crystal & symmetry & system & method & remark & result & observed \\
\hline
GaAsS3 & Cmc21 & (110) surface & r²SCAN+rVV10 & - & surface energy γ 0.27 J m-2 & - \\
Ti5Sn3 & P63/mcm & (0001)-oriented surface & r²SCAN+rVV10 & - & WF 3.61 eV & - \\
Ba2LaWO6 & P4/mnc & - & r²SCAN & the magnetic order is undecided & largest local moment 0.32 μB; μ_0M_s 0.00 T; E(lowest non-FM order) − E(FM) 0.0 meV per magnetic atom & - \\
La5Sb4S & I4/m & - & r²SCAN+rVV10 & - & average volume per atom 32.9 A^3/atom & - \\
Mg2Au6Ga & P42/mnm & - & r²SCAN, with independent particles & - & optical constant k of the film at 365 nm 2.47; n_film(365 nm) 1.16 & - \\
K2ZnH4 (potassium tetrahydridozincate) & Pnma & - & r²SCAN & - & B0 19 GPa & - \\
Na5Gd4Si4O16F & I-4 & (100)-oriented surface & r²SCAN & - & ionization potential 5.05 eV & - \\
orthorhombic perovskite calcium manganate & - & gap: own, wavelength: 589, thickness: 30 & r²SCAN & - & theoretical energy of the absorption threshold above the fundamental gap 0.12 eV; theoretical Kane energy at the minimum direct band gap 0.04 eV; refractive index n (λ = 589 nm) 3.40; birefringence at 589 nm 0.128 & - \\
CsBiMo2O8 (cesium bismuth molybdate) & P2/c & temperature: 600, bands: hse06, carriers: electrons, doping: 19 & strained cells' stresses (r²SCAN) & - & longitudinal elastic constant supplied to AMSET 50 GPa & - \\
BiU2N2 & I4/mmm & - & r²SCAN & - & formation energy -1.41 eV per atom & - \\
GaCrO3 & C2/c & (100)-oriented surface & r²SCAN & - & surface energy γ 1.26 J m-2 & - \\
ZnBe2Te3 & Cc & - & AMSET without the carriers' screening of phonons (r²SCAN's bands fitted to HSE06's, with spin-orbit coupling) & - & Fröhlich scattering fraction for electrons in the impurity-free crystal at room temperature 86 %; ratio of the maximum n-type power factor along the best axis to the worst-axis power factor at the same carrier concentration (AMSET, 300 K) 1.2; AMSET-calculated best-axis power factor (PF) at room temperature, maximized over electron concentration 18.4 μW/(cm K²); n-type electrical conductivity from AMSET at a carrier density of 10¹⁹ cm⁻³ and T = 300 K 136 S/cm; AMSET carrier mobility at an n-type doping level of 10¹⁹ cm⁻³ and T = 300 K 85 cm²/Vs & - \\
KNb4O5F & P4/mmm & - & r²SCAN & - & current spin polarization P (majority minus minority) 0.00 %; minimum plasma energy ħω_p over all directions 0.91 eV; maximum plasma frequency over all directions 3.11 eV; ρλ product 34.6 10⁻¹⁶ Ω m²; resistivity times electron mean free path along the axis where the product is smallest 24.6 10⁻¹⁶ Ω m²; product of bulk resistivity and mean free path along the least favourable axis 189.4 10⁻¹⁶ Ω m² & - \\
PbZrO3 (lead zirconium oxide) & R-3 & - & strained cells' stresses (r²SCAN+rVV10) & - & longitudinal elastic constant supplied to AMSET 89 GPa & - \\
Ti3Ag & P4/nmm & - & r²SCAN & - & shear modulus of elasticity 39 GPa; E-modulus 106 GPa & - \\
Sr4MnTiO8 & Cmmm & - & r²SCAN+U & - & theoretical Eg (direct) 2.13 eV & - \\
RhBO3 & R-3c & - & the Bethe-Salpeter equation (on r²SCAN's bands) & - & S1 exciton binding energy (BSE) 0.794 eV; energy of the lowest singlet exciton relative to the lowest triplet 405.6 meV; lowest bright exciton oscillator strength for optimally polarised light 0.4 per nm³; total oscillator strength f_tot of the first bright exciton 0.24 per nm³; energy spacing from the lowest singlet exciton (S1) to the first nondark one 595 meV; energy of the first bright exciton relative to the lowest singlet exciton 611 meV & - \\
Pd4AuB & C2/m & (100) surface & r²SCAN & - & surface energy γ 1.48 J m-2 & - \\
Sc2RuAl3 & P63/mmc & - & r²SCAN+rVV10, from the optical spectrum & - & intraband plasma frequency 2.38 eV & - \\
ScSbS3 & Pnma & - & r²SCAN+rVV10 with the gap of HSE06, with independent particles & - & largest principal refractive index at 1550 nm 2.97 & - \\
MgZr5N6 & P-3m1 & - & r²SCAN+rVV10 & - & B0 237 GPa & - \\
HgCd2SeS2 & Cmc21 & - & a thermal average over PBEsol's bands (fitted to HSE06's) & - & HSE06 conductivity effective mass of electrons 0.131 m_e & - \\
Ba2BiTaO6 & C2/m & - & r²SCAN0 & - & magnetization M 0.00 μB per atom & - \\
LiTaTeO6 & R3 & temperature: 300, mass of: Li, mass: 137.0 & Boltzmann equation in r²SCAN, with Li's mass set to 137 & - & average lattice thermal conductivity at room temperature (BTE, r2SCAN) with the atomic mass of one element changed 5.98 W/(m·K); maximum directional κL at room temperature from the r2SCAN phonon Boltzmann transport equation with one element's mass modified 7.02 W/(m·K); smallest principal component of the lattice thermal conductivity tensor at room temperature from the Boltzmann transport equation with r²SCAN and a modified mass for one element 5.46 W/(m·K); lattice thermal conductivity anisotropy κ_max/κ_min at room temperature with one element's mass changed (BTE, r2SCAN) 1.28; orientationally averaged lattice thermal conductivity κl at room temperature with monoisotopic elements and mass substitution on one species (Peierls–Boltzmann equation, r2SCAN) 6.11 W/(m·K); average phonon linewidth-to-frequency ratio at room temperature from the r2SCAN Boltzmann transport equation with the mass of one element modified 1.72 % & - \\
Mg2Au & P4/mmm & - & r²SCAN & - & ρ_calc 7.20 g cm⁻³; decomposition energy (negative if stable) 90 meV/atom; E_coh 2.70 eV per atom; electronic DOS g(EF) 0.28 per eV per atom & - \\
InAlO3 & P63/mmc & - & a thermal average over PBEsol's bands (fitted to HSE06's) & - & HSE06 conductivity effective mass of electrons 0.306 m_e; m*h,cond (HSE06 bands) 1.871 m_e & - \\
ScTe (scandium monotelluride) & P63/mmc & - & r²SCAN & - & average volume per atom 25.4 A^3/atom & volume = 24.71 Å³/atom (293 K, diffraction) \\
PtVO4 & I41md & - & r²SCAN & - & average volume per atom 10.3 A^3/atom & - \\
Ti2SnO6 & P-31m & - & Boltzmann equation in the hybrid HSE06 & - & fractional contribution of the wave-like channel to κph at room temperature (BTE, HSE06 force constants) 8.41 %; ratio of κL along the most conductive direction to that along the least conductive at room temperature (Boltzmann transport, HSE06) 1.04; lattice thermal conductivity along the least conductive direction at room temperature (BTE, HSE06) 7.56 W/(m·K); mean relative phonon linewidth at room temperature (BTE, HSE06) 6.18 %; average lattice thermal conductivity at room temperature from the Boltzmann transport equation (HSE06) 7.78 W/(m·K); directionally averaged HSE06 κL at room temperature with 20 nm grains 3.18 W/(m·K) & - \\
YbB12 (ytterbium dodecaboride) & Fm-3m & - & r²SCAN & - & largest local moment 0.31 μB; μ_0M_s 0.00 T; magnitude of the spin polarization at the Fermi level 0.00 %; E(lowest non-FM order) − E(FM) -5 meV per magnetic atom & - \\
Bi2O2S (bismuth oxysulfide) & Pnnm & - & HSE06 with spin-orbit coupling & - & E_inv (HSE06, negative for inverted bands) 1.64 eV; bandgap calculated using HSE06 with SOC 1.24 eV; topological bandgap Eg,topo (HSE06) 0.00 eV & - \\
Hf2(CN2)N2 & P-3m1 & - & r²SCAN & - & B0 179 GPa & - \\